Calculated properties

Within r2SCAN, As substituting for Se (next to 3 Zn) in a sheet of ZnBi2Se4 (25% As) (remark: doubtful) is found to have a vacuum work function of 5.67 eV.
Within PBE, a (010)-oriented W₂MoGe₂Si₄ surface (space group Imm2) (19.6 Å film) is found to have a vacuum work function of 4.83 eV.
Within PBE, a (111)-oriented Fe surface (space group Fm3̄m) (7.9 Å film) (remark: doubtful) is found to have a vacuum work function of 5.11 eV. In experiments on Fe (Im-3m), the work function is 4.81 eV ((111) face).
a (100)-oriented WMoN₂ surface (space group Pmm2) (12.8 Å film) was studied in PBEsol, where its vacuum work function equals 4.47 eV.
Within PBE, a (100)-oriented TaNbP₂ surface (space group Imm2) (8.3 Å film) is found to have a vacuum work function of 4.62 eV.
Within r2SCAN, a (100)-oriented CaNi₂P₂ surface (space group I4/mmm) (5.8 Å film) is found to have a vacuum work function of 3.88 eV.
a (101̄0)-oriented Hf₂ZrC₃ surface (space group P3̄m1) (8.5 Å film) was studied in PBEsol, where its vacuum work function equals 3.92 eV.
a (112̄0)-oriented WMoC surface (space group P3m1) (7.6 Å film) was studied in PBEsol, where its vacuum work function equals 4.21 eV.
The (100) surface of W5Mo2 (space group Fmmm) (6.4 Å film) was studied in PBE, where its vacuum work function equals 4.20 eV.
Within r2SCAN, a (0001)-oriented hcp Zr surface (12.9 Å film) is found to have a vacuum work function of 4.32 eV. In experiments on Zr (P63/mmc), the work function is 4.05 eV (photoelectric measurement).
a (010)-oriented NiCuAl surface (space group Cm) (6.8 Å film) was studied in r2SCAN, where its vacuum work function equals 4.41 eV.
a (112̄0)-oriented CuGaTe₂ surface (space group R3̄m) (8.1 Å film) was studied in PBEsol, where its vacuum work function equals 4.69 eV.
a (112̄0)-oriented Si₂CGe surface (space group R3m) (7.1 Å film) was studied in PBE, where its vacuum work function equals 4.67 eV.
The (100) surface of LaCuSbO (space group P4/nmm) (8.2 Å film) was studied in PBE, where its vacuum work function equals 2.89 eV.
Within optB88-vdW, a (010)-oriented W₃Mo₂ surface (space group Fmmm) (6.7 Å film) is found to have a vacuum work function of 4.95 eV.
The (110) surface of rock-salt ZrC (space group Fm-3m) (8.3 Å film) was studied in PBE, where its vacuum work function equals 3.51 eV. Measurements on ZrC (Fm-3m) find a work function of 3.8 eV.
Within PBEsol, a (100)-oriented CoNiSi₂ surface (space group Pmn2₁) (9.4 Å film) is found to have a vacuum work function of 4.77 eV.
Within PBEsol, a (100)-oriented RbMnSb surface (space group P4/nmm) (11.5 Å film) (remark: not the ground state) is found to have a vacuum work function of 2.54 eV.
Within PBEsol, the (10-10) surface of L11 CoPt (space group R-3m) (5.4 Å film) is found to have a vacuum work function of 5.13 eV.
The (001) surface of VO2(B) (space group C2/m) (6.2 Å film) was studied in r²SCAN+D3(BJ)-ATM, where its vacuum work function equals 4.67 eV. When VO2 (P21/c) is measured, the work function is 4.81 eV.
Within optB86b-vdW, a (110)-cut slab of YAuPb (about 10 Å thick, with Hg for the outermost Au) is found to have a vacuum work function of 4.42 eV.
Within PBEsol, the (110) surface of B2 CoAl (space group Pm-3m) (6.0 Å film) is found to have a vacuum work function of 4.88 eV.
a (110)-oriented Mo surface (11.2 Å film) was studied in optB86b-vdW, where its vacuum work function equals 4.71 eV. In the lab, it shows a work function of 4.95 eV ((110) face).
Within PBEsol, the (110) surface of MnFeNi (space group I4mm) (8.6 Å film) (remark: doubtful: the cells may be in different spin or electronic states, so their differences needn't come from the stated change) is found to have a vacuum work function of 4.43 eV.